Calculations on WO3 in P4/nmm with PET-MAD-S 1.6 (machine-learned potential) (remark: without LO-TO splitting) yield a highest zone-center phonon frequency of 1023 cm⁻¹. With r²SCAN, we obtain for SrCaHf2O6 in I-42m (ε_biax = -2.4% in the (001) plane) an energy relative to the unstrained cell of 15.96 meV/atom and a mean in-plane stress, positive in tension of -8.315 GPa. With MACE-MPA-0 (machine-learned potential), we obtain for Cd3SiS in P3m1 (remark: doubtful: it relaxed to a cell whose proportions differ from the given one's by over 8%) a formation energy of 0.09 eV per atom. Calculations on InGa5P6 in Cm with PET-MAD-S 1.6 (machine-learned potential) yield a lowest optical phonon at the zone centre (negative if imaginary) of 65.35 cm⁻¹. With r²SCAN, we obtain for HfTa in P-3m1 a formation energy of 0.27 eV per atom. With PET-OMat-S (machine-learned potential), we obtain for Pt3Ni3Sb2 in P-4m2 a volume of 15.1 Å³ per atom. With rigid-ion Morse (force field), we obtain for Ba2ZrTiO6 in Pmm2 (+0.75% uniaxial strain along [001]) (remark: doubtful) an energy relative to the unstrained cell of 0.606 meV/atom and a uniaxial stress, positive in tension of 1.853 GPa. With PET-MAD-S 1.6 (machine-learned potential), we obtain for zinc-blende indium monophosphide in F-43m (ε_biax = -1.2% in the (110) plane) an energy relative to the unstrained cell of 2.845 meV/atom and a mean in-plane stress, positive in tension of -1.493 GPa. With PET-OMat-S+D3(BJ) (machine-learned potential), we obtain for Sn3Ge3N8 in Pm (remark: without LO-TO splitting) a highest zone-center phonon frequency of 843 cm⁻¹. With DFT-LDA, we obtain for Pb2AlTaO6 in P4/mmm a volume of 11.8 Å³ per atom. With r²SCAN, we obtain for Co3Pt2Cu3 in P4mm (ε_biax = -1% in the (001) plane) a theoretical band gap of 0.00 eV. With GGA-PBE, we obtain for GaAlNP in P3m1 (+4.5% shear deformation between [11-20] and [1-100]) an energy relative to the unstrained cell of 5.668 meV/atom and a shear stress of 2.751 GPa. Calculations on B1 calcium monoselenide with DFT-LDA (remark: without LO-TO splitting) yield a highest zone-center phonon frequency of 191 cm⁻¹. Measurements on it find a highest zone-centre phonon of 168 cm⁻¹ (single crystal, infrared reflection). With HSE03, we obtain for a sheet of Pb2SSe a theoretical band gap of 1.66 eV. Calculations on LT-TiPtGe with rSCAN yield a bulk modulus of 171 GPa. Calculations on MnP-type nickel monosilicide in Pnma (+2.4% [001] uniaxial strain) with r²SCAN (remark: without LO-TO splitting) yield a highest zone-center phonon frequency of 415 cm⁻¹. Measurements on NiSi (Pnma) find a highest zone-centre phonon of 398 cm⁻¹ (film, Raman scattering at room temperature).